Calculated properties

* Ta2NbRu3 [P4/mmm], at 20 GPa: SCAN density of states within about 0.2 eV of the Fermi level 0.696 states/eV per atom
* NbMo2Se4Te2 [P-6m2]: r2SCAN+D3(BJ) (remark: doubtful) magnetic moment 0.10 μB per atom
* RbCuC₂ [P4/mmm]: HSE06 bulk modulus 30 GPa
* VHfS₂Se₂ [P3̄m1]: PBEsol computed band gap 0.00 eV
* Cu₂Al₃ [P3̄m1]: HSE12 computed band gap 0.00 eV
* WMoO₅ [Pmma]: HSE06 density of states within about 0.4 eV of the Fermi level 0.345 states/eV per atom
* cubic perovskite lanthanum aluminate, +1% biaxial strain in the (001) plane: SevenNet-0 (machine-learned potential) volume 11.2 Å³ per atom; vs observed: unstrained LaAlO3 (Pm-3m): volume = 11.08 Å³/atom (diffraction)
* Ge₄S₂SeTe [R3m], R3m order with 20% unlike pairs: PET-MAD-S 1.6 (machine-learned potential) volume 23.5 Å³ per atom
* CdHgZn3S5 [R3m]: MACE-MPA-0 (machine-learned potential) formation energy -0.61 eV per atom
* 15R-zinc sulfide: r2SCAN lattice constant a 3.806 Å, lattice constant c 46.79 Å, density 4.135 g/cm³, mean distance to the nearest neighbour 2.333 Å, shortest distance from Zn to its first shell of neighbours 2.331 Å, longest distance from Zn to its first shell of neighbours 2.338 Å; vs observed: a = 3.82, c = 46.8 Å (15R, hexagonal axes); ZnS (phase not stated): density = 4.1 g/cm³
* ScMnF5 [C2/c]: PBEsol electron effective mass 2.93 electron masses
* Ca2AgCuS2F2 [P-4m2], on the lattice of Sr2AgCuS2F2: evGW0@r2SCAN computed band gap 1.98 eV
* zinc-blende molybdenum mononitride: WC (remark: doubtful: it includes the strain energy of another functional's geometry) energy relative to the P63/mmc structure 387.4 meV/atom
* MgIn₂GaSn₂ [Ibam]: SOGGA11 (remark: doubtful: it includes the strain energy of another functional's geometry) formation energy -0.10 eV per atom
* YWAs3 [P21/m], -1.5% biaxial strain in the (001) plane: MVS onset of strong absorption (10 per μm) 0.684 eV, reflectance at 589 nm 38.45 %, refractive index at 589 nm 2.692, extinction coefficient at 589 nm 1.966, refractive index at 193 nm 1.639, extinction coefficient at 193 nm 1.593
* UFe₆Ge₆ [P6/mmm]: SevenNet-l3i5 (machine-learned potential) volume 14.2 Å³ per atom
* Ca2Ta3O8 [C2/m]: r2SCAN density of states within about 0.4 eV of the Fermi level 0.239 states/eV per atom
* Zn4O3Se [I-42m]: PBEsol bulk modulus 116 GPa
* C₄MnNS₅ [C2/c], at 4 GPa: rVV10 (remark: doubtful) electron effective mass 2.44 electron masses
* CsScSSe [R3m]: SevenNet-l3i5 (machine-learned potential) lowest optical phonon at the zone centre (negative if imaginary) 57.08 cm⁻¹
* SnHgZn₂S₄ [I4̄2m]: r2SCAN (remark: doubtful: two programs disagree under PBEsol) electron effective mass 0.65 electron masses
* Al2PAs [P1]: r2SCAN electron effective mass 0.31 electron masses
* Pt₅PbP [P4/mmm]: r2SCAN volume 16.5 Å³ per atom
* antiperovskite Sc3InN [Pm-3m]: LDA (remark: doubtful: it includes the strain energy of another functional's geometry) formation energy -1.36 eV per atom